InB2N3 (Fmm2); LDA; formation energy from the elements: -0.67 eV per atom
CaFe2As2 (I4/mmm), same cell size and shape as BaFe2As2; PBE; net magnetic moment μ: 1.01 Bohr magnetons per atom
Sc5InN6 (Cmmm), biaxially strained by +2% in the (100) plane; AM05; calculated Eg: 0.30 eV
HfSi5N8 (I-4); PET-OMat-S (machine-learned potential) (remark: doubtful: the cell is unstable against strain in DFT); bulk modulus B0: 220 GPa
Ruddlesden-Popper Ba2SnO4, under biaxial strain of -3.6% in the (001) plane, other dimensions fixed; PBE; wavenumber of the lowest-lying optical phonon at the Brillouin zone centre (negative if imaginary): 99.76 cm-1
WSSe (R3m); PBE+D3(BJ); calculated Eg: 0.82 eV; vs lab value: WSSe (R3m): optical gap = 1.84 eV (film, 1 layer, photoluminescence band centre)
half-Heusler YPtSb; SevenNet-l3i5+D3(BJ) (machine-learned potential); mean atomic volume: 23.4 A^3/atom; vs lab value: volume = 23.05 Å³/atom (diffraction)
K5Cl4I (R-3m), at 4 GPa; HSE06; calculated Eg: 5.12 eV
MnFe2PdNi8 (Pmmm); MACE-MPA-0 (machine-learned potential); mean atomic volume: 11.7 A^3/atom
BaSrTi2O6 (Cm), uniaxial strain ε = -1% along [100]; PBEsol; mean atomic volume: 12.3 A^3/atom
Lu3InS4 (Pm-3m); PBE; bulk modulus B0: 81 GPa
Sn2PI (Pmc21), biaxially strained by -0.75% in the (100) plane; rev-vdW-DF2; N(EF): 0.243 states/eV per atom; elastic strain energy: 0.355 meV atom⁻¹; average in-plane normal stress (+ tensile, − compressive): -0.242 GPa